| compound | space group | case | functional | remark | result | expt. |
|---|---|---|---|---|---|---|
| MgZrIrCo | F4̄3m | - | r2SCAN | - | lattice constant a 6.279 Å | - |
| Zr₅FePt₂ | Pbam | - | r2SCAN | - | density of states within about 0.4 eV of the Fermi level 0.848 states/eV per atom | - |
| SrB₆ | Pm3̄m | - | HSE06 | - | calculated band gap 0.5 eV | band gap 1.15 eV (cubic hexaboride, single crystal, ARPES) |
| FeSi2 | P4/mmm | Re substituting for Fe, 1 in 8 | BEEF-vdW | - | density of states within about 0.4 eV of the Fermi level 0.353 states/eV per atom | - |
| Mg4Zn4S5Te3 | P3m1 | Br substituting for Te (site 3 of 3), 1 in 9 | r2SCAN | - | lattice constant a 4.097 Å; lattice constant c 27.23 Å; mean distance from the doped site to its 4 nearest neighbours 2.800 Å; change in volume per atom 0.483 % | - |
| ordered Hf₀.₅Zr₀.₅Ag(110) slab | P4mm | 7.3 Å film | WC | - | density of states within about 0.2 eV of the Fermi level 0.872 states/eV per atom | - |
| NbNi₂ | Fd3̄m | substitutional Al impurity at the Ni site (Al_{Ni}), 1 in 16 | v2-sregTM | - | density of states within about 0.4 eV of the Fermi level 1.360 states/eV per atom | - |
| K2NiF6 | Fm-3m | (110) surface, 11.4 Å film | HISS | - | calculated smallest direct gap 5.330 eV | - |
| BaZnIn₃ | I4mm | - | HISS | - | density of states within about 0.4 eV of the Fermi level 0.279 states/eV per atom | - |
| Td-WTe₂ | - | - | PET-OMAD-S (machine-learned potential) | doubtful: it includes the strain energy of another functional's geometry | formation energy -0.1 eV per atom | formation enthalpy -38 kJ/mol, or -0.131 eV/atom (single crystal, 298.15 K, fluorine combustion calorimetry) |
| Sr2NiGe | R3m | Si substituting for Ge, 1 in 7 | HSE06 | - | density of states within about 0.4 eV of the Fermi level 0.612 states/eV per atom | - |
| Be2H3BO5 | P1 | sheet, 1 layer | optPBE-vdW | doubtful: it includes the strain energy of another functional's geometry | formation energy -1.9 eV per atom | - |
| Nb2WSi2 | P4/mbm | - | PBEsol | - | bulk modulus 227 GPa | - |
| Pu2Ni2Sn | P4/mbm | - | PBEsol+SOC | not the ground state | density of states within about 0.2 eV of the Fermi level 2.679 states/eV per atom; largest spin moment on one atom 4.504 μB; largest orbital moment on one atom, in size 2.530 μB | - |
| Sr₅Sn₃ | Fmmm | - | CAM-B3LYP | - | calculated widest gap near the Fermi level 2.008 eV; calculated gap between filled and empty levels 2.008 eV | - |
| FeZnSn₂O₆ | R3 | neutral missing O atom (v_{O}) (site 1 of 2), 40-atom cell | r2SCAN | doubtful: the cells may differ in a second way, such as a distortion that only some of them made, so their differences needn't come from the stated change | density of states within about 0.4 eV of the Fermi level 0.125 states/eV per atom; spin polarisation near the Fermi level -84.17 % | - |
| Cu₂InGaSe₄ | I4̄ | - | MS2 | - | energy of mixing from CuInSe2 and CuGaSe2 in the I-42m structure -4.838 meV/atom | - |
| TiRh₅Zn₂ | I4/mmm | - | PBEsol | - | bulk modulus 225 GPa | - |
| BaSr₂TaN₃ | Amm2 | - | PBEsol | - | energy of mixing from Sr3TaN3 and Ba3TaN3 in the Cmcm structure 19.55 meV/atom | - |
| In₄AlP₄As | I4̄m2 | substitutional Zn impurity at the Al site (Zn_{Al}), 1 in 5 | rev-vdW-DF2 | doubtful: it includes the strain energy of another functional's geometry | substitution energy 1.3 eV | - |
| Bi2CN17 | P1 | far pair | MS-PBEl | - | net spin moment of the cell 2 μB; largest spin moment on one atom 0.368 μB | - |
| SnCdSe₂(110) slab | P4/mmm | 5.8 Å film | r2SCAN | - | calculated band gap 0.0 eV | - |
| HfZrSe₃Te | C2/m | sheet, 2 layers | r²SCAN+D3(BJ) | doubtful: differences from other cells or methods may come from unequal k-meshes, smearings or other settings | cleavage energy 0.4 J/m² | - |
| Ba₇In₃O₂ | P2/m | substitutional La impurity at the Ba site (La_{Ba}) (site 3 of 4), 1 in 14 | vdW-DF-C09 | doubtful: it includes the strain energy of another functional's geometry | substitution energy -0.1 eV | - |